DFT results

HSE06 run on TiV2Ru in Immm finished: near-Fermi-level density of states (DOS, window half-width ≈ 0.2 eV) = 0.428 states/eV per atom, ⟨vF⟩ = 5.909 10⁵ m/s
r2SCAN run on Pb5S3Te2 in C2/m, monoclinic (remark: doubtful) finished: me* = 0.16 mₑ
r²SCAN+rVV10 run on In2Ru in Fddd, orthorhombic (remark: doubtful: it includes the strain energy of another functional's geometry) finished: ΔHf = -0.04 eV/atom
PBE0 run on Sc4CdP4S in R3m, rhombohedral finished: computed band-gap energy = 2.95 eV
r2SCAN run on brookite (titania), [100], [001] shear strain component = +2.25% finished: strain energy Es = 1.821 meV/atom, σ_shear = 2.458 GPa
OFR2 run on AuLiCu2 in P4/mmm finished: ΔHf = -0.18 eV/atom
r2SCAN run on ZnSe (zinc(II) selenide) in P3m1, trigonal, under biaxial strain of +1% in the (0001) plane finished: mean atomic volume = 23.1 Å³ per atom; vs expt.: unstrained ZnSe (F-43m): volume 22.55 Å³/atom (diffraction)
HSE06 run on SnIrZrLi in F-43m, cubic finished: computed direct gap Eg,dir = 2.658 eV
HSE06 run on In2Pd2MgBa in P-3m1, trigonal finished: mean atomic volume = 25.2 Å³ per atom
r2SCAN run on In5PAs4 in R3m, rhombohedral finished: ΔHf = -0.38 eV/atom
r2SCAN run on Al2NP in P3m1, trigonal, under biaxial strain of +1% in the (0001) plane finished: lowest zone-center optical phonon frequency (negative if imaginary) = 90.01 cm-1
PBEsol run on Hg3Zn4Se7 in I-4m2 finished: elastic stiffness coefficient c44 = 29.61 GPa, polycrystalline Poisson's ratio ν (Hill average) = 0.341, speed of sound (longitudinal, polycrystalline) = 3.584 km/s, polycrystalline transverse sound velocity = 1.762 km/s, Debye characteristic temperature from elastic data = 201.6 K